Computed values

bct carbon (I4/mmm), (101) facet, 6.5 Å film, hydrogen-capped
functional: HSE06
computed smallest direct gap: 4.096 eV
lab value: bulk C (diamond, Fd-3m): smallest direct gap 7.4 eV (single crystal, 300 K, type IIa, optical)

α-tin monoxide, 2D sheet, 4 layers
functional: rev-vdW-DF2
cleavage energy: 0.42 J/m2

CSi₃ (P3m1), (11-20) facet, 5.1 Å film
functional: MEAM (force field)
surface energy: 1.91 J/m2

ordered AlP₀.₅As₀.₅ (P3m1), (11-20) facet, 7.9 Å film
functional: PBEsol
electron affinity: 3.99 eV

Si3N4, (0001) film, about 7 Å thick, with Sb for the outermost N
functional: LDA
electron affinity: 3.95 eV

CoAgAl (I4mm), (100) surface, 5.8 Å film
functional: MACE-MPA-0 (machine-learned potential)
surface energy: 1.43 J/m2

ordered W₀.₆Mo₀.₄ (C2/m), (001) facet, 14.9 Å film
functional: rev-vdW-DF2
remark: doubtful: it includes the strain energy of another functional's geometry
surface energy: 3.68 J/m2

CoPtNi (P3m1)
functional: EAM (force field)
bulk modulus: 187 GPa

LiC (Immm), (010) facet, 7.2 Å film
functional: PBE+D3(BJ)
remark: doubtful: it includes the strain energy of another functional's geometry
surface energy: 1.13 J/m2

CsCd₄P₃ (R-3m)
functional: PET-OMAD-S (machine-learned potential)
energy of formation: -0.19 eV/atom

GeCSi₆ (Cm)
functional: PBEsol
remark: doubtful: it includes the strain energy of another functional's geometry
energy of formation: 0.17 eV/atom

SiAl₂ (P-3m1), (10-10) facet, 7.4 Å film
functional: PW91
density of states within about 0.2 eV of the Fermi level: 0.381 states/eV per atom

L12 PtFe₃ (Pm-3m), (111) facet, 6.5 Å film
functional: PBE
mean distance to the nearest neighbour: 2.620 Å
distance between the film's outermost nuclei: 4.342 Å
shortest distance between two atoms: 2.605 Å

LaSi₂TaO₈ (I-4m2), (100) facet, 6.9 Å film
functional: PBE
computed smallest direct gap: 3.313 eV

ordered In₀.₂Ga₀.₄Al₀.₄Sb (R3m), (11-20) facet, 6.7 Å film
functional: r2SCAN
computed band gap: 0.31 eV

La₃YAl₄O₁₂ (Im-3m)
functional: PBEsol
mean electron mass: 0.50 m_e

HfGeO4 (I41/a), (001) surface, 5.2 Å film
functional: SevenNet-l3i5 (machine-learned potential)
surface energy: 0.87 J/m2

ordered CsCaBr₀.₅Cl₂.₅ (I4/mmm)
functional: PET-OMat-S+D3(BJ) (machine-learned potential)
elastic Debye temperature: 219.2 K

PtNiGeSi, slab cut parallel to the (110) plane, about 7 Å thick ({110} on the underlying tetragonal axes), with Hf for the outermost Ge
functional: r2SCAN
remark: doubtful
density of states within about 0.2 eV of the Fermi level: 0.281 states/eV per atom

In3AlP4 (P-42m), Pb substituting for Al, under -2.4% of biaxial strain in the (001) plane, 1 in 4
functional: PBEsol
computed widest gap near the Fermi level: 0.594 eV
computed gap between filled and empty levels: 0.000 eV
lab value: In3AlP4 (alloy, P63mc): band gap 2.05 eV (nanostructure, 300 K, cathodoluminescence)

SnNbVS₆ (Cm)
functional: LDA
density of states within about 0.4 eV of the Fermi level: 0.507 states/eV per atom
largest spin moment on one atom: 0.000 μB
spin polarisation near the Fermi level: 5.83 %

ordered Hf₀.₅Ti₀.₅Si₂ (Amm2)
functional: PET-MAD-S 1.6 (machine-learned potential)
lowest optical phonon at the zone centre (negative if imaginary): 149.5 cm⁻¹

MgZnO2 (Cmmm), (010) surface, 11.7 Å film
functional: PBE
work function: 5.08 eV

CaSb₂ (calcium diantimonide) (P2₁/m), lead atom occupying an antimony lattice site (Pb_Sb) (6-fold site), 1 in 16
functional: PBEsol
substitution energy: 0.34 eV